Computed values

crystal, symmetry, case, theory, remark, result, experiment
Ca2CdZn2O5, R3m, -, MACE-MPA-0 (machine-learned potential), -, frequency of the lowest Γ-point optical mode (negative values denote imaginary frequencies) 30.55 1/cm, -
fluorite TiO2, "Fm-3m, no. 225", -, LAK, doubtful: it includes the strain energy of another functional's geometry, E_form -3.14 eV per atom, "TiO2 (rutile, P42/mnm): formation enthalpy = -218 kcal/mol (298 K)"
YInN2, "R-3m, no. 166", -, SevenNet-l3i5 (machine-learned potential), -, Voigt–Reuss–Hill shear modulus 75.77 GPa; Young's modulus (Voigt–Reuss–Hill average) 197.7 GPa; elastic stiffness constant C11 292.0 GPa; elastic stiffness constant C12 131.0 GPa; elastic stiffness constant C13 97.47 GPa; elastic stiffness constant C33 284.3 GPa, -
Sc4In3N7, "C2/m, no. 12", uniaxial strain ε = -1% along [010], DFT (PBE), -, electron effective mass m* 0.91 m_e, -
matlockite PbFCl, "P4/nmm, no. 129", -, GW (G0W0@PBE), -, calculated direct band gap 5.396 eV, "band gap = 5.2 eV (single crystal, reflection spectroscopy)"
anatase HfO2, I41/amd, -, GW (G0W0@PBE), -, calculated band gap 6.28 eV, HfO2 (P21/c): band gap = 5.9 eV
tetragonal PbTiO3, -, (001)-plane biaxial strain: +1.6%, GW (G0W0@PBE), -, calculated direct band gap 3.589 eV, -
WS3, "P6/mmm, no. 191", -, DFT (PBEsol), -, unit cell dimension a 9.031 Å; cell length c 4.638 Å; mass per unit volume 4.258 g/cm^3; nearest-neighbor distance averaged over all atoms 2.324 Å; d_min(W–any atom) 2.319 Å, -
Mg2TiO4, "Fd-3m, no. 227", keeping the Mg2SiO4 lattice, PBE0, -, calculated direct band gap 7.342 eV, -
Ti3Hf2W3Si8, "Pmm2, no. 25", -, PET-OMat-S (machine-learned potential), without LO-TO splitting, ω_max(Γ) 411 1/cm, -
Ga5AlAs6, P3m1, -, GFN1-xTB (tight binding), -, atomic volume 23.7 Å3/atom, -
Hf5Te4, "I4/m, no. 87", keeping the Ti5Te4 lattice, LAK, -, calculated band gap 0.00 eV, -
Cr3SiO8, "Pmmm, no. 47", -, r2SCAN meta-GGA, -, density of states within about 0.4 eV of the Fermi energy 0.311 states/eV per atom; spin polarization P close to the Fermi level 99.85 %; largest on-site spin moment 2.366 μB, -
Ba4BiSb, "I4mm, no. 107", (001)-plane biaxial strain: -1.6%, PET-MAD-S 1.6 (machine-learned potential), -, ΔE vs. the undeformed cell 3.472 meV per atom; avg. in-plane stress (+ = tension) -0.814 GPa, -
Pd3AgAuIn, "P3m1, no. 156", -, MACE-MPA-0 (machine-learned potential), without LO-TO splitting, ω_max(Γ) 158 1/cm, -
open-framework Si (Si24), Cmcm, -2.25% biaxial strain in the (001) plane, HSE06 hybrid DFT, -, calculated band gap 0.98 eV, "unstrained Si (orthorhombic o-Si24 (CAS zeolite type), Cmcm): band gap = 1.3 eV (quasidirect, approximate)"